According to HSE06, Sn replacing Ge (Sn_{Ge}) (7-fold site) in Pt3Ge2 in Cmcm, #63 (1 in 12) has a density of states within about 0.4 eV of the Fermi level of 0.312 states/eV per atom.

At the TM level, Sb replacing Bi (Sb_{Bi}) in BiMgRb in P4/nmm, #129 (1 in 8) shows a substitution energy of -0.32 eV.

According to HSE12, the (10-10) facet of CuCoRu in P-3m1, #164 (8.9 Å film) (remark: doubtful) has a work function of 4.29 eV.

At the LDA level, Sb replacing Sn (Sb_{Sn}) in SnZnTi2 in P4/mmm, #123 (1 in 8) shows a density of states within about 0.4 eV of the Fermi level of 0.814 states/eV per atom.

At the HSE06 level, Mg4Au3 in Fmmm, #69 shows a calculated band gap of 0.00 eV.

At the r2SCAN level, Te replacing Sb (Te_{Sb}) (site 3 of 3) in AlIn4Sb5 in I-4m2, #119 (4% Te) shows a lattice constant a of 4.589 Å, a lattice constant c of 32.56 Å, a mean distance from the doped site to its 4 nearest neighbours of 2.945 Å and a change in volume per atom of 0.885 %.

At the HSE06 level, substitutional Sb (Sb_{Bi}) in elemental bismuth-I (1 in 32) (remark: doubtful) shows a density of states within about 0.4 eV of the Fermi level of 0.109 states/eV per atom.

According to r2SCAN+D3(BJ), a neutral S vacancy (next to 2 Nb and 1 V) in NbWV2S8 in Pmm2 (24-atom cell, from the pure elements) (remark: doubtful: it includes the strain energy of another functional's geometry) has a defect formation energy of 2.79 eV.

At the r2SCAN+SOC level, a neutral Cu vacancy (V_{Cu}) (site 2 of 11) in Cu11Sb3 in Pm, #6 (28-atom cell) shows a density of states within about 0.4 eV of the Fermi level of 0.260 states/eV per atom.

At the rev-vdW-DF2 level, Bi replacing Sn (Bi_{Sn}) in SnZrS2Se2 in P-1, #2 (1 in 4) shows a calculated gap between filled and empty levels of 0.000 eV.

At the r2SCAN+SOC level, SnIrLu in P-62m, #189 (remark: doubtful: it includes the strain energy of another functional's geometry) shows an energy of formation of -0.89 eV per atom.

At the HSE06 level, the (10-10) facet of Nb5Ta4 in P-3m1, #164 (4.0 Å film) shows a calculated band gap of 0.00 eV.

At the r2SCAN level, the (110) surface of RbUAuTe3 in Cmcm (8.3 Å film) shows a largest spin moment on one atom of 2.260 μB.

At the PET-MAD-S 1.6 (machine-learned potential) level, CuAgAuPd in P4mm, #99 shows a shear modulus (Hill average) of 33.61 GPa, a Young's modulus (Hill average) of 92.42 GPa, an elastic constant C11 of 168.0 GPa, an elastic constant C12 of 87.60 GPa, an elastic constant C13 of 115.1 GPa and an elastic constant C33 of 135.6 GPa.

Measurements on undoped Mg2PN3 (Cmc21) find an optical gap of 5.0 eV (at an unstated temperature, by diffuse reflectance spectroscopy). At the PBEsol level, Nb substituting for Mg in Mg2PN3 in Cmc21 (1 in 12) shows a calculated widest gap near the Fermi level of 1.804 eV and a calculated gap between filled and empty levels of 0.297 eV.

According to LDA, Al2Ir3Mo in P4/mmm, #123 has a density of states within about 0.2 eV of the Fermi level of 0.317 states/eV per atom.

At the r2SCAN level, a neutral Ga vacancy (5-fold site) in BaIrPtGa2 in P4/nmm (30-atom cell, from the pure elements) shows a defect formation energy of 2.82 eV.

At the PBEsol level, N replacing O (N_{O}) (site 3 of 3) in Sc2LuLaO6 in Imm2, #44 (1 in 18) shows a substitution energy of 5.55 eV.

At the HSE03 level, the (110) facet of barium bismuth oxyborate in C2/m, #12 (9.5 Å film) shows a calculated band gap of 3.58 eV.

According to PET-OMat-S (machine-learned potential), As replacing S (As_{S}) (site 2 of 6) in Cd5MgS6 in P3m1, #156 (1 in 18) has a substitution energy of 2.01 eV.

At the PBEsol+DMFT level, MnWVTi in F-43m, #216 shows a largest lasting moment of a d shell in the paramagnet of 0.389 μB, a largest instantaneous moment of a d shell of 1.963 μB and a mass enhancement of the quasiparticles of 1.313.

According to SevenNet-l3i5 (machine-learned potential), ZrSc8N6 in R-3, #148 has a bulk modulus of 138 GPa.

At the LDA level, AlZn2Mg2 in P4/mbm, #127 shows a calculated band gap of 0.00 eV.

According to HSE06, a neutral O interstitial in Ag14GaGe in Amm2 (32-atom cell, from the pure elements) (remark: doubtful: it includes the strain energy of another functional's geometry) has a defect formation energy of -0.71 eV.

At the r2SCAN level, C replacing B (C_{B}) in Fe5B2Si in I4/mcm, #140 (1 in 8) shows a density of states within about 0.4 eV of the Fermi level of 0.531 states/eV per atom, a spin polarisation near the Fermi level of -42.44 %, a net spin moment of the cell of 45.2 μB and a largest spin moment on one atom of 2.635 μB.

According to r2SCAN, InSr2NaBr6 in R3, #146 has a lattice constant a of 7.831 Å and a lattice constant c of 20.67 Å.

At the HSE06 level, the (110) facet of SnInI3 in C2/m, #12 (17.2 Å film) shows a surface energy of 0.08 J/m².

Measurements on undoped Ca3SiO (Imma) find a band gap of 0.87 eV (powder, diffuse reflectance). According to r2SCAN+D3(BJ)-ATM, P replacing Si (P_{Si}) in Ca3SiO in Imma, #74 (1 in 8) has a calculated widest gap near the Fermi level of 0.373 eV and a calculated gap between filled and empty levels of 0.000 eV.

At the HSE06 level, K3Na3Bi2 in P3m1 shows a lattice constant a of 5.660 Å, a lattice constant c of 10.87 Å, a density of 3.327 g/cm³, a mean distance to the nearest neighbour of 3.403 Å and a shortest distance between two atoms of 3.268 Å.

According to PBEsol, a neutral interstitial H atom (H_{i}) in ZrAgKF6 in P312, #149 (27-atom cell) has a net spin moment of the cell of 1 μB and a largest spin moment on one atom of 0.158 μB.

At the LDA level, the (100) facet of HgLi2SiSe4 in I-42m, #121 (11.4 Å film) shows an electron affinity of 3.85 eV.

At the PBEsol level, a sheet of ScPS4 shows an electron affinity of 4.62 eV.